1. CaF2-type NiSi2: r2SCAN (remark: doubtful) density of states within about 0.4 eV of the Fermi level 0.257 states/eV per atom
2. MgTe3 (100) [P-421m], 11.7 Å thick film: RPBE (remark: doubtful: the cells may differ in a second way, such as a distortion that only some of them made, so their differences needn't come from the stated change) electron affinity 4.10 eV
3. Ga2AlN3 [P3m1], substitutional Hg on the Ga site (site 2 of 2), 1 of 8 replaced: MACE-MPA-0 (machine-learned potential) substitution energy 5.04 eV
4. Li2AgCd, (110) slab, ~9 Å thick, outermost Ag replaced by Hg: vdW-DF-C09 calculated band gap 0.00 eV
5. ordered Hf0.5Zr0.5O2 [Pc], neutral Hf interstitial, supercell size: 24 atoms: HSE06@PBE calculated widest gap near the Fermi level 3.257 eV, calculated gap between filled and empty levels 0.830 eV
6. Ga6P5As [P3m1], neutral P monovacancy (site 2 of 5), 36-atom supercell, referenced to the pure elements: MS2 (remark: doubtful: it includes the strain energy of another functional's geometry) defect formation energy 3.39 eV
7. Na2Au [I4/mcm]: PBEsol density of states within about 0.2 eV of the Fermi level 0.299 states/eV per atom
8. Ge2N2O [Cmc21], (010) surface, 5.8 Å film: SevenNet-0 (machine-learned potential) surface energy 1.47 J/m²
9. Li5Zn [P-62m]: PET-MAD-S 1.6 (machine-learned potential) volume 17.5 Å³ per atom
10. ZnGeN2 [R3m], (11-20) surface, 9.7 Å film: PBE ionization potential 5.36 eV
11. B20 CoSi [P213], (001) surface, 6.6 Å film: PBE+D2 (remark: doubtful: it includes the strain energy of another functional's geometry) surface energy 2.58 J/m²
12. ordered Ge2.5Si0.5N4 [Pm]: HSE06@PBE calculated widest gap near the Fermi level 3.712 eV, calculated gap between filled and empty levels 3.712 eV
13. gahnite (Al2ZnO4): PBE+D3 volume 9.7 Å³ per atom [expt.: volume = 9.46 Å³/atom (diffraction)]
14. ordered GeSn1.5Si0.5N4 [Pm]: HSE06@PBE calculated widest gap near the Fermi level 2.317 eV, calculated gap between filled and empty levels 2.317 eV
15. Cu2Sb, (100) film, about 8 Å thick, with Ag for the outermost Cu: LDA density of states within about 0.2 eV of the Fermi level 0.402 states/eV per atom
16. ordered NiSe0.5S0.5 [P3m1], substitutional Te on the S site, 1 of 9 replaced: PBEsol lattice constant a 3.557 Å, lattice constant c 5.121 Å, mean distance from the doped site to its 6 nearest neighbours 2.557 Å, change in volume per atom 2.005 %
17. Janus SnSSe: rev-vdW-DF2 volume 24.6 Å³ per atom
18. LuAuGe [P63mc], (11-20) surface, 4.4 Å film: r2SCAN density of states within about 0.2 eV of the Fermi level 0.300 states/eV per atom
19. W2Re [Fmmm], (001) surface, 19.8 Å film: PBEsol (remark: doubtful: it includes the strain energy of another functional's geometry) surface energy 3.67 J/m²
20. β-NaS [P63/mmc], (11-20) surface, 11.2 Å film: r2SCAN electron affinity 2.72 eV
21. Ga2AlP3 [Imm2]: PET-OMAD-S (machine-learned potential) volume 20.2 Å³ per atom
22. Fe2PBr [P4mm], isolated sheet, 1L: PBE+rVV10L density of states within about 0.2 eV of the Fermi level 0.619 states/eV per atom, spin polarisation near the Fermi level -1.68 %, largest spin moment on one atom 2.378 μB
23. B3N2P [P3m1], substitutional Si on the P site, 1 of 4 replaced: PBEsol density of states within about 0.4 eV of the Fermi level 0.086 states/eV per atom
24. Ti5CP4 [C2/m], neutral Ti monovacancy (site 3 of 3), 30-atom supercell, referenced to the pure elements: optB88-vdW (remark: doubtful: it includes the strain energy of another functional's geometry) defect formation energy 3.94 eV